Crystal & Space group & Case & Functional & Remark & ω$_{max}$(Γ) [cm^-1] & experimental value \\
\hline
InGaNSb & Pmm2 & - & GGA-PBEsol & without LO-TO splitting & 539 & - \\
ScBiAlInO6 & R3 & - & SevenNet-0 (machine-learned potential) & without LO-TO splitting & 599 & - \\
zinc-blende InP & F-43m & -2% uniaxial strain along [111] & GFN1-xTB (tight binding) & without LO-TO splitting & 341 & unstrained InP (zinc blende, F-43m): highest zone-centre phonon = 305 cm⁻¹ (single crystal, 300 K, Raman scattering) \\
Ga$_4$AlAs$_5$ & R3m & - & GFN1-xTB (tight binding) & without LO-TO splitting & 332 & - \\
CsO$_3$Cl & P2$_1$/m & - & GGA-PBEsol & without LO-TO splitting & 928 & - \\
GeBi$_2$Te$_4$ & R$\bar{3}$m & - & r²SCAN+rVV10 & without LO-TO splitting & 154 & highest zone-centre phonon = 152 cm⁻¹ (single crystal, 300 K, Raman scattering) \\
CaF2-type CoSi$_2$ & - & - & r²SCAN+rVV10 & without LO-TO splitting & 355 & - \\
CdHgSeTe & R3m & +1% biaxial strain in the (0001) plane & Stillinger-Weber (force field) & without LO-TO splitting & 238 & - \\
Bi$_2$Te$_3$ & - & two-dimensional crystal & LDA & without LO-TO splitting & 151 & - \\
CsLaAsCl & R3m & - & PET-OMAD-S (machine-learned potential) & without LO-TO splitting & 169 & - \\
In$_2$AgZn & Fm$\bar{3}$m & - & r²SCAN & without LO-TO splitting & 93 & - \\
ZrMoN$_2$ & P$\bar{6}$m2 & biaxially strained by +1% in the (0001) plane & PET-OMAD-S (machine-learned potential) & without LO-TO splitting & 581 & - \\
TaNbP2 & Imm2 & - & GGA-PBE & doubtful: the k-mesh, or the interpolation on it, may be too coarse; without LO-TO splitting & 393 & - \\
HfZrSi$_2$ & Pmm2 & - & PET-OMat-S (machine-learned potential) & without LO-TO splitting & 385 & - \\
CdZnSeS & Pmm2 & biaxially strained by -3% in the (001) plane & GGA-PBE & without LO-TO splitting & 269 & - \\
GaAl$_2$As$_2$Sb & P3m1 & - & LDA & without LO-TO splitting & 373 & - \\
In$_2$AlAs$_3$ & I$\bar{4}$m2 & - & rev-vdW-DF2 & without LO-TO splitting & 335 & - \\
CoH & Fm$\bar{3}$m & - & r²SCAN & without LO-TO splitting & 678 & - \\
HfTiNbN$_3$ & I4mm & - & PET-OMat-S (machine-learned potential) & without LO-TO splitting & 629 & - \\
Pb$_2$ZrSnO$_6$ & Fm$\bar{3}$m & - & GGA-PBEsol & without LO-TO splitting & 814 & - \\
BaSrMg$_4$Sb$_4$ & P$\bar{3}$m1 & using the BaSrMg$_4$Bi$_4$ cell parameters & PET-MAD-S 1.6 (machine-learned potential) & without LO-TO splitting & 250 & - \\
rock-salt InN & Fm-3m & - & WC & without LO-TO splitting & 276 & InN (F-43m): highest zone-centre phonon = 457 cm⁻¹ (film, Raman scattering) \\
Al$_3$P$_2$As & P3m1 & biaxially strained by +0.75% in the (10$\bar{1}$0) plane & PET-MAD-S 1.6 (machine-learned potential) & without LO-TO splitting & 433 & - \\
AgScPt$_3$O$_8$ & R3m & - & MACE-MPA-0+D3(BJ) (machine-learned potential) & without LO-TO splitting & 586 & - \\